First-principles data

Y2ZrO5 (P2_1/m) | PBEsol, Reuss's bound at 300 K | Reuss bulk modulus at 300 K by PBEsol: 143 GPa
YHfN2 (R-3m) | r²SCAN | density: 9.52 g/cm³ | cohesive energy: 6.99 eV/atom | states at Fermi level: 0.212 per eV per atom
As2Te2Se (R3m) | HSE06 | calculated band gap: 0.60 eV; vs experimental value: As2Te2Se (amorphous): optical gap 0.83 eV (298 K, photon energy where absorption coefficient is about 8 cm-1, optical transmission)
Ba2BiPaO6 (R-3) | r²SCAN | density: 7.71 g/cm³ | energy above competing phases: 6 meV/atom | cohesive energy: 5.94 eV/atom
AuBrF (Ibam) | DD-r2SCANH with spin-orbit coupling | excess of the least direct gap over the band gap by DD-r2SCANH: 0.07 eV
Mg2IrH5 (Cmcm) | r2SCAN+rVV10 | net magnetic moment: 0.00 μB/atom
Mg(OH)2 (Fdd2), compare: structure | PBEsol | volume in PBEsol: 7.22 Å³ per atom | formation energy in PBEsol: -1.767 eV per atom; vs experimental value: Mg(OH)2 (P-3m1): formation enthalpy -924.3 kJ/mol (at 298 K); Mg(OH)2 (P-3m1): volume 8.20 Å³/atom (diffraction)
CuAu(SeO3)2 (P2_1/c) | r²SCAN | largest atomic moment: 0.64 μB | magnetisation: 0.00 T
Tl3BS3 (C2/c) | HSE06 | calculated band gap: 2.19 eV
K2TaO3(OH) (Cm) | HSE06 | calculated least direct gap: 4.64 eV
CsAgCl2 (P4/nmm) | HSE06, on r2SCAN+rVV10's cells | slope of the HSE06 band gap with pressure: 117 meV per GPa | HSE06 gap's slope with the logarithm of the volume: -2.65 eV
Fe2S3 (Cmc21) | r²SCAN | volume: 21.6 Å³/atom